Computed values

(100) SrAg3Ga surface (No. 107), 9.4 Å film; HISS; computed band gap Eg 0.00 eV
(110) Zn2CdS3 surface (No. 36), 5.8 Å film; HSE06@PBE; computed band gap Eg 3.39 eV
(100) FrK2CrO4 surface (No. 121), 15.9 Å film; DFT-HSE06; computed band gap Eg 2.04 eV
(100) MgZn2S2Te surface (No. 44), 6.0 Å film; HISS; computed band gap Eg 2.90 eV
TaNb4Mn5 (P4/mmm), (101) surface, 11.9 Å film; r2SCAN+SOC; computed band gap Eg 0.00 eV
CrCoNiPt (No. 47); DFT-HSE06; computed band gap Eg 0.00 eV
(001) Pd5Ag2 surface (No. 15), 7.1 Å film; DFT-HSE06; computed band gap Eg 0.00 eV
CsK2Cr3Te6 (C2/m); DFT-PBEsol; computed band gap Eg 0.41 eV
(0001) Ta2W surface (No. 164), 8.5 Å film; DFT-HSE06; computed band gap Eg 0.00 eV
Tl2HfCl4IBr (No. 8); DFT-HSE06; computed band gap Eg 3.85 eV
indium(II) sulfide (No. 12); BEEF-vdW; computed band gap Eg 0.83 eV; vs lab value: InS (Pnnm): band gap 1.9 eV (single crystal, 300 K, optical measurements)
Cd3Se2Te (No. 119); DFT (LDA); computed band gap Eg 0.19 eV